Calculated properties

In3Se2S (Cm, No. 8), 2D sheet, 2 layers by HSE06@PBE => IP 6.16 eV
YTh (P4/mmm) by TPSS => theoretical electronic band gap 0.00 eV
Ga3Al2NP4 (R3m, No. 160) by DFT-PBEsol => heat of formation -0.40 eV atom⁻¹
wurtzite cadmium oxide (10-10) (P6_3mc, No. 186), 15.5 Å film by DFT-HSE06 => IP 6.26 eV
hafnium zirconium titanium nitride HfZrTi2N4 (I-4m2, No. 119), V(N) (q = 0) (next to 2 Hf, 3 Ti and 1 Zr), 32-atom cell by DFT-PBE => average nearest-neighbor outward relaxation at the defect site 0.052 angstrom, largest displacement of a host atom 0.086 angstrom
SnO (tin monoxide), F(O) in a sheet, 5.56% F by DFT-PBEsol => WF 2.83 eV
TlSe (thallium monoselenide) (I4/mcm, No. 140) by PET-OMAD-S (machine-learned potential) => cell volume per atom 27.5 Å³/atom; vs measured: volume 28.02 Å³/atom (diffraction)
Pb2TeSe (P4/mmm) by GFN1-xTB (tight binding) => cell volume per atom 28.2 Å³/atom
indium gallium oxide InGaO2 (P3m1, No. 156), 2D sheet, 3 layers by PBE+D3(BJ) (remark: doubtful) => WF 4.49 eV
Li3Cl2I (100) (I4/mmm, No. 139), 7.8 Å film by LAK (remark: doubtful: it includes the strain energy of another functional's geometry) => surface formation energy 0.17 J/m^2
scandium yttrium indium oxide Sc2YInO6 (R3, No. 146) by DFT-r2SCAN (remark: doubtful) => direction-averaged hole mass mh (harmonic mean) 1.784 m_0
ZnH2O2, 2D sheet by DFT-PBE => IP 3.97 eV
B2NAs (Pm), neutral As vacancy (site 1 of 3), 24-atom cell, from the pure elements by PET-OMat-S (machine-learned potential) => formation enthalpy 2.24 eV
BiSbTe3 (R3m) by PBE+D3(BJ) => C44 35.81 GPa, Poisson's ratio (Voigt–Reuss–Hill average) 0.239
Cu (Fm-3m), (110) surface, 6.3 Å film by r²SCAN+rVV10 => WF 4.42 eV; vs measured: work function 4.45 eV (fcc, (110) face)
ScTaPt2Ga2 intermetallic (Pmc2_1, No. 26), V(Pt) (q = 0) (4-fold site), 24-atom cell, from the pure elements by DFT-r2SCAN => formation enthalpy 2.10 eV